Computed values

LDA+U predicts that CoO2Zn (space group P3m1, trigonal) ((0001) biaxial strain, ε = -0.75%) (remark: not the ground state) has a maximum site-projected spin moment of 2.723 μB.
DFT-LDA predicts that As5Ga3In3P (space group Pmm2, orthorhombic) has a theoretical band gap of 0.00 eV.
r2SCAN meta-GGA gives a nanosheet of HfSSe3V an average DOS within approximately ±0.2 eV of the Fermi level of 0.258 states/eV per atom, a spin polarization near EF of 61.91 % and a maximum site-projected spin moment of 1.448 μB.
DFT (PBEsol) predicts that ZrTiO4 (zirconium titanate) (space group P21/m, monoclinic) has a shortest Zr–neighbor distance in the first coordination shell of 2.008 angstrom and a longest Zr–X distance (X = first-shell neighbor) of 2.496 angstrom.
HSE06 hybrid DFT predicts that Re4SSeTe6 (space group P3m1, trigonal) has a theoretical band gap of 0.00 eV.
PET-OMAD-S (machine-learned potential) predicts that β-gallium sesquioxide has a volume of 10.6 Å^3/atom. When it is measured, the volume is 10.44 Å³/atom (273 K, diffraction).
HSE06@PBE predicts that CdO4SnZn (space group Pmma, orthorhombic) has a theoretical lowest direct bandgap of 1.957 eV.
DFT (PBEsol) predicts that GaIn5N6 (space group P3m1, trigonal) (+2.4% uniaxial deformation along [0001]) has a lattice constant a of 3.457 angstrom, a lattice parameter c of 17.37 angstrom, a density ρ of 6.723 g/cm^3, an average nearest-neighbor distance of 2.107 angstrom, a shortest N–neighbor distance in the first coordination shell of 1.946 angstrom and a longest N–X distance (X = first-shell neighbor) of 2.201 angstrom.
DFT (PBE) gives NbMo4 (space group Fmmm) an average DOS within approximately ±0.2 eV of the Fermi level of 0.545 states/eV per atom.
DFT (PBE) gives Ag2Co3Cu (space group P3m1, trigonal) ((0001) biaxial strain, ε = +1.6%) a magnetization M of 0.82 μB per atom.
DFT (PBEsol) gives CN2Zr3 (space group Immm, orthorhombic) (+2% uniaxial deformation along [001]) a volume of 12.2 Å^3/atom.
r2SCAN+D4 gives HgMgSe2 (space group P3m1, trigonal) a bulk modulus B of 51 GPa.
rev-vdW-DF2 gives TaWSe2Te2 (space group P-6m2) (at 6 GPa) a theoretical band gap of 0.00 eV.
r2SCAN meta-GGA predicts that CrPtTe4 (space group P2/m, monoclinic) has an average DOS within approximately ±0.2 eV of the Fermi level of 0.335 states/eV per atom, a spin polarization near EF of 8.83 % and a maximum site-projected spin moment of 3.085 μB.
DFT (PBE) gives L21 Co2CrSi a theoretical band gap of 0.00 eV.
DFT (PBEsol) predicts that GdFeO3-type monostrontium ruthenate (strained +4.5% in shear between [010] and [001]) has an average nearest-neighbor distance of 2.080 angstrom, a shortest Ru–neighbor distance in the first coordination shell of 1.981 angstrom and a longest Ru–X distance (X = first-shell neighbor) of 1.990 angstrom.
DFT (PBE) gives MnNi (space group Amm2, orthorhombic) (under an applied pressure of 10 GPa) a magnetization M of 0.00 μB per atom.
HSE06 hybrid DFT predicts that MoSe2Te2W (space group P3m1, trigonal) (-0.8% uniaxial deformation along [1-100]) has a theoretical lowest direct bandgap of 1.718 eV.
DFT (PBEsol) gives Cd3S4Zn (space group P-43m, cubic) a theoretical band gap of 1.21 eV.
PET-OMat-S (machine-learned potential) gives Co4TaW (space group F-43m, cubic) (remark: without LO-TO splitting) a maximum zone-center phonon frequency (no LO-TO splitting) of 376 cm⁻¹.
SevenNet-0 (machine-learned potential) gives alpha-quartz-type gallium(III) arsenate (space group P3121, trigonal) (-2.4% uniaxial deformation along [11-20]) a volume of 14.4 Å^3/atom. Experimentally, unstrained GaAsO4 (P3121) has a volume of 13.63 Å³/atom (293 K, diffraction).
r2SCAN meta-GGA gives O10Ta3V (space group Amm2, orthorhombic) a volume of 16.3 Å^3/atom.
DFT-LDA predicts that MoSb (space group P63/mmc, hexagonal) (same cell size and shape as CrSb) has a magnetization M of 0.00 μB per atom.
rigid-ion Morse (force field) gives Ba2O6SnTi (space group P4/mmm, tetragonal) ((110) biaxial strain, ε = -3%) a strain energy of 20.71 meV per atom and a mean biaxial stress (tension positive) of -8.694 GPa.
DFT (PBEsol) gives Ti4ZnSiC2 (space group P-6m2) a volume of 13.0 Å^3/atom.
DFT (PBEsol) predicts that GaAlNBi (space group Pmm2) has a bulk modulus B of 72 GPa.
PBE+U predicts that Cd3Mn2O7 (space group I4/mmm, tetragonal) has a volume of 11.5 Å^3/atom.
PET-OMat-S (machine-learned potential) gives CoGa4Th (space group Cmcm, orthorhombic) (-3% uniaxial deformation along [001]) a volume of 17.9 Å^3/atom.
r2SCAN+D3(BJ)-ATM predicts that GaInS3 (space group R32, rhombohedral) has a volume of 20.0 Å^3/atom.
SCAN predicts that AuInLi4Sn2 (space group R-3m, rhombohedral) has a theoretical band gap of 0.00 eV.
LAK gives C2SiW (space group P3m1, trigonal) (strained +4.5% in shear between [11-20] and [1-100]) an average DOS within approximately ±0.2 eV of the Fermi level of 0.362 states/eV per atom.
DFT (PBE) predicts that PbS (lead monosulfide) (space group P63mc, hexagonal) has a theoretical lowest direct bandgap of 0.640 eV. In the lab, PbS (rocksalt, Fm-3m) shows a smallest direct gap of 0.41 eV (300 K, direct).